Simulation summary

Calculations on AlVC2 (P3m1) with PET-OMat-S (machine-learned potential) yield an elastic tensor component C$_{44}$ of 61.97 GPa.

Calculations on Zn2AsBr (P3m1) with DFT (LDA) (remark: doubtful) yield an elastic tensor component C$_{44}$ of 8.69 GPa and a Poisson's ratio (Voigt–Reuss–Hill average) of 0.437.

Calculations on wurtzite indium arsenide with AM05 (remark: doubtful) yield an elastic tensor component C$_{44}$ of 21.05 GPa, a Poisson's ratio (Voigt–Reuss–Hill average) of 0.301, an empirically predicted hardness H$_{V}$ of 3.722 GPa, a polycrystalline longitudinal sound velocity of 3.986 km s⁻¹, a shear sound speed (polycrystalline) of 2.125 km s⁻¹ and a θ$_{D}$ from elastic constants of 230.4 K. In the lab, InAs (F-43m) shows a Poisson's ratio of 0.3, a Knoop hardness of 380 kgf/mm², or 3.73 GPa (25 g load, orientation-dependent), a longitudinal speed of sound of 4.28 km/s and a transverse speed of sound of 2.35 km/s. In the lab, InAs (cubic, F-43m) shows a Debye temperature of 248 K (300 K).

Calculations on rock-salt InP (Fm-3m) with DFT (LDA) yield an elastic tensor component C$_{44}$ of 31.56 GPa, a Poisson's ratio (Voigt–Reuss–Hill average) of 0.289, a polycrystalline longitudinal sound velocity of 4.947 km s⁻¹, a shear sound speed (polycrystalline) of 2.696 km s⁻¹ and a θ$_{D}$ from elastic constants of 329.7 K. When InP (F-43m) is measured, the Poisson's ratio is 0.36, the longitudinal speed of sound is 5.13 km/s, the transverse speed of sound is 3.1 km/s and the Debye temperature is 425 K (quoted as acoustic-phonon Debye temperature, approximate).

Calculations on PtAg$_{2}$Cu$_{3}$ (P4mm) with EAM (force field) (remark: doubtful: it relaxed to a cell whose proportions differ from the given one's by over 8%) yield an elastic tensor component C$_{44}$ of 57.79 GPa.

Calculations on CrFe$_{2}$Co$_{2}$Ni$_{7}$ (P$\bar{4}$m2) with MACE-MPA-0 (machine-learned potential) yield an elastic tensor component C$_{44}$ of 136.2 GPa, a Poisson's ratio (Voigt–Reuss–Hill average) of 0.275, a polycrystalline longitudinal sound velocity of 6.368 km s⁻¹, a shear sound speed (polycrystalline) of 3.549 km s⁻¹ and a θ$_{D}$ from elastic constants of 526.1 K.

With SevenNet-l3i5 (machine-learned potential), we obtain for Mg$_{2}$Zn$_{5}$S$_{6}$Se (R3m) an elastic tensor component C$_{44}$ of 20.08 GPa.

Calculations on magnesium germanium nitride (P3m1) with MACE-MPA-0 (machine-learned potential) yield an elastic tensor component C$_{44}$ of 53.96 GPa, a Poisson's ratio (Voigt–Reuss–Hill average) of 0.277, a polycrystalline longitudinal sound velocity of 7.271 km s⁻¹, a shear sound speed (polycrystalline) of 4.039 km s⁻¹ and a θ$_{D}$ from elastic constants of 577.1 K.

With PET-OMAD-S (machine-learned potential), we obtain for BaNbS$_{3}$ (P6$_{3}$/mmc) an elastic tensor component C$_{44}$ of 5.68 GPa and a Poisson's ratio (Voigt–Reuss–Hill average) of 0.356.

Calculations on RuGa (Pm$\bar{3}$m) (keeping the RuSi lattice) with DFT (r2SCAN) yield an elastic tensor component C$_{44}$ of 178.4 GPa, a Poisson's ratio (Voigt–Reuss–Hill average) of 0.314, a polycrystalline longitudinal sound velocity of 6.827 km s⁻¹, a shear sound speed (polycrystalline) of 3.555 km s⁻¹ and a θ$_{D}$ from elastic constants of 511.5 K.

With PET-OMAD-S (machine-learned potential), we obtain for Ga7Sb6As (R3m) an elastic tensor component C$_{44}$ of 23.86 GPa, a Poisson's ratio (Voigt–Reuss–Hill average) of 0.270, an empirically predicted hardness H$_{V}$ of 4.088 GPa, a polycrystalline longitudinal sound velocity of 3.939 km s⁻¹, a shear sound speed (polycrystalline) of 2.210 km s⁻¹ and a θ$_{D}$ from elastic constants of 242.1 K.

With PET-OMat-S (machine-learned potential), we obtain for W7Ta (P-4m2) an elastic tensor component C$_{44}$ of 86.97 GPa, a Poisson's ratio (Voigt–Reuss–Hill average) of 0.312, a polycrystalline longitudinal sound velocity of 4.847 km s⁻¹, a shear sound speed (polycrystalline) of 2.531 km s⁻¹ and a θ$_{D}$ from elastic constants of 330.1 K.

With DFT (LDA), we obtain for iron (Fm$\bar{3}$m) (remark: doubtful) an elastic tensor component C$_{44}$ of 282.9 GPa, a Poisson's ratio (Voigt–Reuss–Hill average) of 0.252, a polycrystalline longitudinal sound velocity of 8.046 km s⁻¹, a shear sound speed (polycrystalline) of 4.633 km s⁻¹ and a θ$_{D}$ from elastic constants of 718.9 K. In the lab, Fe (Im-3m) shows a longitudinal speed of sound of 6.064 km/s (298 K) and a Debye temperature of 460 K (298 K, calorimetric, from heat capacity). In the lab, Fe (phase not stated) shows a transverse speed of sound of 3240 m/s (polycrystal, 293 K, isotropic, unbounded solid). In the lab, Fe (α, Im-3m) shows a Poisson's ratio of 0.28 (293 K).

With MACE-MPA-0 (machine-learned potential), we obtain for Hf3Zr2N5 (I4/mmm) an elastic tensor component C$_{44}$ of 103.4 GPa, a Poisson's ratio (Voigt–Reuss–Hill average) of 0.295, a polycrystalline longitudinal sound velocity of 6.299 km s⁻¹, a shear sound speed (polycrystalline) of 3.396 km s⁻¹ and a θ$_{D}$ from elastic constants of 494.4 K.

Calculations on MgPb$_{2}$SSe$_{2}$ (P$\bar{3}$m1) with PET-OMat-S (machine-learned potential) yield an elastic tensor component C$_{44}$ of 35.74 GPa, a Poisson's ratio (Voigt–Reuss–Hill average) of 0.284, a polycrystalline longitudinal sound velocity of 3.582 km s⁻¹, a shear sound speed (polycrystalline) of 1.968 km s⁻¹ and a θ$_{D}$ from elastic constants of 220.7 K.

Calculations on CuAu-ordered CuInS2 (P-4m2) with PET-OMAD-S (machine-learned potential) yield an elastic tensor component C$_{44}$ of 32.28 GPa, a Poisson's ratio (Voigt–Reuss–Hill average) of 0.354, a polycrystalline longitudinal sound velocity of 4.641 km s⁻¹, a shear sound speed (polycrystalline) of 2.205 km s⁻¹ and a θ$_{D}$ from elastic constants of 268.6 K. Experimentally, CuInS2 (I-42d) has a Debye temperature of 273 K (T -> 0 K).